First-principles data

Calculations on cubic Y₂CaO₄ in Fd3̄m, cubic with CAM-B3LYP yield a calculated bandgap energy of 8.9 eV. With DFT (r2SCAN), we obtain for InSbF6 in C2/m (-1.5% uniaxial strain along [100]) a calculated bandgap energy of 3.4 eV. With DD-r2SCANH, we obtain for cubic GaLiRb₂F₆ in Fm3̄m, cubic a calculated bandgap energy of 12.3 eV. With DFT-PBEsol, we obtain for BaSrPbF6 in Imm2 (-2% uniaxial strain along [100]) a calculated bandgap energy of 4.8 eV. Calculations on SnTe2 in P-6m2 with rev-vdW-DF2 yield a calculated bandgap energy of 0.0 eV. With WC, we obtain for Ni5FeCo4 in P4/mmm a calculated bandgap energy of 0.0 eV. Calculations on Ti2CrIr2CuGa2 in P-4m2 with DFT-PBEsol yield a calculated bandgap energy of 0.0 eV. Calculations on monoclinic Sc₄AsS₄ in C2/m, monoclinic with rVV10 yield a calculated bandgap energy of 0.0 eV. With hybrid DFT (HSE06), we obtain for tetragonal Ni₄PdIrGe₄Si₂ in I4mm, tetragonal (+2.4% biaxial strain in the (100) plane) a calculated bandgap energy of 0.0 eV. When unstrained Ni3P (I-4) is measured, the band gap is 0 eV (a metal, no gap). Calculations on tetragonal trinickel phosphide (+1.2% uniaxial strain along [001]) with DFT (r2SCAN) yield a calculated bandgap energy of 0.0 eV. Calculations on CrAu8 in I4/mmm with DFT (r2SCAN) yield a calculated bandgap energy of 0.0 eV. With hybrid DFT (HSE06), we obtain for cubic tantalum(IV) carbide (-3.6% biaxial strain in the (111) plane, other dimensions held) a calculated bandgap energy of 0.0 eV. Measurements on Be3N2 (Ia-3) find a band gap of 3.8 eV (film, ellipsometry). With DD-r2SCANH, we obtain for β-triberyllium dinitride a calculated bandgap energy of 5.5 eV. Calculations on tetragonal MoRb₂OCl₅ in I4mm, tetragonal with hybrid DFT (HSE06) yield a calculated bandgap energy of 2.7 eV. With evGW0@r2SCAN, we obtain for orthorhombic BaP₂O₄H₄ in Ccce, orthorhombic (+1% uniaxial strain along [001]) a calculated bandgap energy of 7.9 eV. In the lab, PbSnS3 (orthorhombic, Pnma) shows a band gap of 1.05 eV. Calculations on PbSnS3 in P4/mbm with hybrid DFT (HSE06) yield a calculated bandgap energy of 0.6 eV.